DFT results

compound  symmetry  case  method  remark  result  experimental value
NiSi  -  (100) film, ≈10-Å-thick layer  DFT-LDA  -  cell length a 3.354 Å; b lattice parameter 5.472 Å; mean NN distance 2.247 Å; distance between the outermost atomic planes 9.154 Å  -
rhombohedral ordered Sr0.5Ca0.5O  R-3m, no. 166  N on the O site (N_O), 1 out of 14  r²SCAN  -  cell length a 3.544 Å; lattice parameter c 17.30 Å; mean dopant–neighbour distance over the 6 closest atoms 2.546 Å; volume change per atom 0.898 %  -
Ga2ZnS4  -  (101) film, approximately 9 Å thick, indexed in the unit cell of the ordered structure  GGA-PBEsol  -  cell length a 5.183 Å; b lattice parameter 11.86 Å  -
monoclinic ordered WSe1.25Te0.75  Cm, no. 8  Sb on the Se site (Sb_Se) (site 4 of 5), 1 out of 10  PBE+D3(BJ)  -  cell length a 26.92 Å; b lattice parameter 3.383 Å; lattice parameter c 5.832 Å; mean dopant–neighbour distance over the 3 closest atoms 2.728 Å; volume change per atom 0.278 %  -
costibite CoSbS  Pmn21  Mn substituting for Co, 1 in 8  GGA-PBEsol  -  cell length a 3.532 Å; b lattice parameter 4.849 Å; lattice parameter c 5.782 Å; mean dopant–neighbour distance over the 6 closest atoms 2.390 Å; volume change per atom 0.301 %  -
3R-In2ZnS4  -  Sb on the S site (Sb_S) (next to 3 In), 6.25% Sb substitution  r2SCAN+D3(BJ)  -  cell length a 3.850 Å; lattice parameter c 37.69 Å; mean dopant–neighbour distance over the 3 closest atoms 2.883 Å; volume change per atom 1.621 %  -
rhombohedral ordered Sn0.2Si0.8C  R3m, no. 160  -  GGA-PBE  -  cell length a 3.194 Å; lattice parameter c 39.43 Å  -
trigonal Al2Sc3YN6  P3m1, no. 156  C on the N site (C_N) (site 5 of 6), 16.7% C substitution  GGA-PBE  -  cell length a 3.157 Å; lattice parameter c 15.60 Å; mean dopant–neighbour distance over the 6 closest atoms 2.324 Å; volume change per atom 1.894 %  -
WSeTe  -  sheet  GGA-PBEsol  -  cell length a 3.380 Å; b lattice parameter 5.829 Å; distance between the outermost atomic planes 3.770 Å  -
WC-type ZrS  -  -  GGA-PBE  -  cell length a 3.453 Å; lattice parameter c 3.465 Å; D_calc 5.721 g/cm³; mean NN distance 2.641 Å; average bond length from Zr to its 6 closest atoms 2.641 Å  a = 3.446, c = 3.445 Å (powder)
PbTi3  -  (0001) film, ≈10-Å-thick layer  GGA-PBEsol  -  cell length a 5.903 Å; mean NN distance 2.783 Å; distance between the outermost atomic planes 7.840 Å  -
monoclinic In4P2AsSb  Cm, no. 8  -  GGA-PBE  -  cell length a 14.47 Å; b lattice parameter 4.365 Å; lattice parameter c 7.580 Å; D_calc 5.055 g/cm³; mean NN distance 2.624 Å; conventional unit-cell parameter β 100.0 deg  -
InGaAlP3  P3m1  Ge substituting for In, 1 in 4  GGA-PBE  -  cell length a 3.989 Å; lattice parameter c 9.737 Å; mean dopant–neighbour distance over the 4 closest atoms 2.409 Å; volume change per atom -1.229 %  -
tetragonal SnTiS4  I-4, no. 82  -  DFT-LDA  -  cell length a 5.275 Å; lattice parameter c 10.19 Å  -
monoclinic Ge7C  C2/m, no. 12  -  GGA-PBEsol  -  cell length a 12.55 Å; b lattice parameter 7.642 Å; lattice parameter c 9.059 Å  -
C15 ZrFe2  Fd-3m  Mn substituting for Fe, 1 in 16  GGA-PBEsol  -  cell length a 6.930 Å; mean dopant–neighbour distance over the 6 closest atoms 2.456 Å; volume change per atom 0.057 %  -
orthorhombic MnThSe3  Cmcm, no. 63  P on the Se site (P_Se) (5-fold site), 16.7% P substitution  GGA-PBEsol  not the ground state  cell length a 3.925 Å; b lattice parameter 11.16 Å; lattice parameter c 9.404 Å; mean dopant–neighbour distance over the 5 closest atoms 2.712 Å; volume change per atom -9.382 %  -
monoclinic GaIn3Se2S2  Pm, no. 6  Ge on the Ga site (Ge_Ga), 1 out of 4  GGA-PBE  -  cell length a 4.919 Å; b lattice parameter 4.009 Å; lattice parameter c 10.74 Å; mean dopant–neighbour distance over the 4 closest atoms 2.614 Å; volume change per atom -1.698 %  -
trigonal Al2Zr4CN  P-3m1, no. 164  -  GGA-PBEsol  -  cell length a 3.262 Å; lattice parameter c 14.34 Å  -
YSc2In2N5  R3m  -  GGA-PBE  -  cell length a 3.329 Å; lattice parameter c 39.90 Å  -
rhombohedral ordered Si0.5Ge0.5  R-3m, no. 166  Bi on the Ge site (Bi_Ge), 1 out of 14  GGA-PBEsol  -  cell length a 3.943 Å; lattice parameter c 19.40 Å; mean dopant–neighbour distance over the 4 closest atoms 2.674 Å; volume change per atom 2.268 %  -
orthorhombic PdTh  Pnma, no. 62  -  r²SCAN  -  cell length a 7.307 Å; b lattice parameter 4.577 Å; lattice parameter c 5.843 Å  a = 7.249, b = 4.571, c = 5.856 Å (diffraction, on the paper's own axes)
monoclinic Ge5Si  Cm, no. 8  -  GGA-PBE  -  cell length a 6.993 Å; b lattice parameter 12.12 Å; lattice parameter c 4.042 Å  -
InGaSSe  P3m1  As substituting for S (site 1 of 4), 8.33% As  PBE+D3(BJ)  -  cell length a 3.841 Å; lattice parameter c 31.89 Å; mean dopant–neighbour distance over the 3 closest atoms 2.568 Å; volume change per atom 0.295 %  -
PbGeCSi  R3m  -  GGA-PBE  -  cell length a 3.870 Å; lattice parameter c 18.96 Å  -
tetragonal ordered Hf0.5Zr0.5N  P4/mmm, no. 123  -  GGA-PBE  -  cell length a 3.229 Å; lattice parameter c 4.572 Å; D_calc 10.37 g/cm³; mean NN distance 2.283 Å; minimum atomic pair distance r_min 2.283 Å  -
monoclinic ordered Sc0.8In0.2N  C2/m, no. 12  -  GGA-PBE  -  cell length a 10.66 Å; b lattice parameter 3.230 Å; lattice parameter c 7.884 Å  -
trigonal NaK2Cl3  P-3m1, no. 164  Pb on the Na site (Pb_Na), 1 out of 4  GGA-PBE  -  cell length a 4.463 Å; lattice parameter c 10.46 Å; mean dopant–neighbour distance over the 6 closest atoms 3.132 Å; volume change per atom 3.387 %  -
hexagonal MoTaCN  P-6m2, no. 187  B on the C site (B_C), 25% B substitution  r²SCAN  -  cell length a 2.950 Å; lattice parameter c 11.55 Å; mean dopant–neighbour distance over the 6 closest atoms 2.283 Å; volume change per atom 1.191 %  -
NbMoS4  P-6m2  Fe substituting for Mo, 1 in 4  PBE+D3(BJ)  -  cell length a 3.222 Å; lattice parameter c 11.81 Å; mean dopant–neighbour distance over the 6 closest atoms 2.318 Å; volume change per atom -1.169 %  -
orthorhombic Ga4CoTh  Cmcm, no. 63  -  r²SCAN  -  cell length a 4.139 Å; b lattice parameter 15.61 Å; lattice parameter c 6.556 Å; D_calc 8.938 g/cm³; mean NN distance 2.554 Å; minimum atomic pair distance r_min 2.312 Å  -
monoclinic Sn3TiS4Se4  Cm, no. 8  Br on the S site (Br_S) (site 2 of 3), 1 out of 8  r²SCAN  -  cell length a 12.78 Å; b lattice parameter 7.655 Å; lattice parameter c 7.446 Å; mean dopant–neighbour distance over the 3 closest atoms 2.876 Å; volume change per atom 1.558 %  -